[MACE-MPA-0 (machine-learned potential)] antifluorite K₂S: V/N = 34.9 Å^3/atom [expt.: volume 33.65 Å³/atom (diffraction)]
[LDA] TaW₂Mo [Cmm2], (010) surface, 9.0 Å film: vacuum work function = 4.98 eV
[LDA] cotunnite-type CaH2 [Pnma], (010) surface, 8.8 Å film (remark: doubtful: it includes the strain energy of another functional's geometry): surface energy σ = 0.86 J/m²
[GGA-PBE] FePtNi [P1]: average DOS within approximately ±0.4 eV of the Fermi level = 0.978 states/eV per atom, degree of spin polarisation around EF = -50.74 %, maximum atom-resolved spin moment = 2.928 Bohr magnetons
[PET-OMAD-S (machine-learned potential)] MoP [P3m1], bismuth substitutional on phosphorus, 1 in 18: substitution energy = 4.36 eV
[optB88-vdW] Ta₂AsP [Imm2], (010) surface, 5.0 Å film (remark: doubtful: it includes the strain energy of another functional's geometry): surface energy σ = 2.76 J/m²
[LDA] Ti2N2O [Cmc21], (010) surface, 6.0 Å film (remark: doubtful: it includes the strain energy of another functional's geometry): surface energy σ = 1.57 J/m²
[r²SCAN] Ca₂CuAl₇ [Cmm2], tin substitutional on aluminum (site 5 of 5), 1 in 21: average DOS within approximately ±0.4 eV of the Fermi level = 0.242 states/eV per atom
[PET-MAD-S 1.6 (machine-learned potential)] Ti₂AlC MAX phase, (101̄0) surface, 13.3 Å film: surface energy σ = 2.82 J/m²
[LDA] CaMg₁₄Nb [P6̄m2], neutral native calcium interstitial, 48-atom cell, from the pure elements (remark: doubtful: it includes the strain energy of another functional's geometry): formation energy E_f = 0.78 eV
[r2SCAN+rVV10] CuBiSCl₂ [Cmcm], neutral bismuth antisite on the sulfur site, 30-atom cell, from the pure elements (remark: doubtful: it includes the strain energy of another functional's geometry): formation energy E_f = 2.43 eV
[GGA-PBEsol] polar LiOsO₃, (112̄0) surface, 5.0 Å film: surface energy σ = 1.37 J/m²
[vdW-DF-cx] LuNbS6 [Pm], sheet, 2 layers (remark: doubtful): vacuum work function = 5.95 eV
[GGA-PBEsol] MgZnO₂ [R3m], (112̄0) surface, 9.8 Å film: electron affinity χ = 3.41 eV
[GGA-PBEsol] Hf₂TiC₂O [I4/mmm]: V/N = 11.4 Å^3/atom
[r²SCAN] CsAg₄Se₃ [P4/mmm], nitrogen substitutional on selenium (4-fold site), 1 in 12: average DOS within approximately ±0.4 eV of the Fermi level = 0.475 states/eV per atom